Computed values

[hybrid DFT (HSE06)] MgFe3Cr2V(PO4)6 (space group P1): calculated band gap = 1.7 eV
[hybrid DFT (HSE06)] Sc5PTe4 (space group R-3m): calculated band gap = 0.0 eV
[DFT (r2SCAN)] Suzuki-type Li6MgCl8: calculated band gap = 7.0 eV
[hybrid DFT (HSE06)] BiCrPaO6 (space group P-31c): calculated band gap = 1.6 eV
[hybrid DFT (HSE06)] KAc2TaO6 (space group C2/m): calculated band gap = 5.2 eV
[hybrid DFT (HSE06)] CdZnO2 (space group Pc): calculated band gap = 1.4 eV
[DFT (r2SCAN)] Rb3NpTi2O8 (space group P-3m1): calculated band gap = 0.9 eV
[hybrid DFT (HSE06)] Sr2Pd4Sb3As (space group P-4m2): calculated band gap = 0.0 eV
[hybrid DFT (HSE06)] Ti3Te2 (space group I4/mmm): calculated band gap = 0.0 eV
[DFT (r2SCAN)] Sc4Co3Al16 (space group P4/mmm): calculated band gap = 0.0 eV
[DFT (r2SCAN)] Ti4WIr5 (space group P4/mmm): calculated band gap = 0.0 eV
[r2SCAN+rVV10] Na2BaU2S7 (space group I4/mmm): calculated band gap = 1.2 eV
[hybrid DFT (HSE06)] Rb5I4Br (space group Immm): calculated band gap = 4.9 eV
[hybrid DFT (HSE06)] HfAuGa (space group F-43m): calculated band gap = 0.8 eV
[hybrid DFT (HSE06)] Ca2LaTi2O7 (space group I4/mmm): calculated band gap = 0.0 eV
[hybrid DFT (HSE06)] Zr4GeN2S (space group P-6m2): calculated band gap = 0.0 eV
[DFT (r2SCAN)] Sc4GeTe2Se (space group P2/m): calculated band gap = 0.0 eV
[DFT (r2SCAN)] CaPd3Sb (space group Imma): calculated band gap = 0.0 eV
[hybrid DFT (HSE06)] MnVSb2O8 (space group Cmmm): calculated band gap = 2.3 eV
[hybrid DFT (HSE06)] BaLaBr5 (space group C2/c): calculated band gap = 4.4 eV
[hybrid DFT (HSE06)] AgPSe3F6 (space group C2/m): calculated band gap = 2.9 eV
[DFT (r2SCAN)] Y4MnS7 (space group Cm): calculated band gap = 1.1 eV
[hybrid DFT (HSE06)] BaMn2Se3 (space group Cmcm): calculated band gap = 2.1 eV
[hybrid DFT (HSE06)] Ag2CdSnSe2S2 (space group C2): calculated band gap = 1.0 eV
[DFT (r2SCAN)] Sr2Cu3Si2 (space group C2/m): calculated band gap = 0.0 eV
[GW (G₀W₀@r2SCAN)] MgZn3Te4 (space group I-42m): calculated band gap = 2.8 eV; vs observed: MgZn3Te4 (alloy, F-43m): band gap 2.4 eV (UV-vis-NIR transmittance)
[hybrid DFT (HSE06)] CuInZrS3 (space group Cmcm): calculated band gap = 1.1 eV
[DFT (r2SCAN)] Y5FeAu2 (space group Pbam): calculated band gap = 0.0 eV
[hybrid DFT (HSE06)] LiEuP3O9 (space group P-1): calculated band gap = 3.1 eV
[hybrid DFT (HSE06)] Ni2Mn3O8 (space group Pmn21): calculated band gap = 3.0 eV
[DFT (r2SCAN)] CeVOTe2 (space group C2/m): calculated band gap = 0.0 eV
[r2SCAN+rVV10] CaY2O2 (space group I4/mmm): calculated band gap = 0.0 eV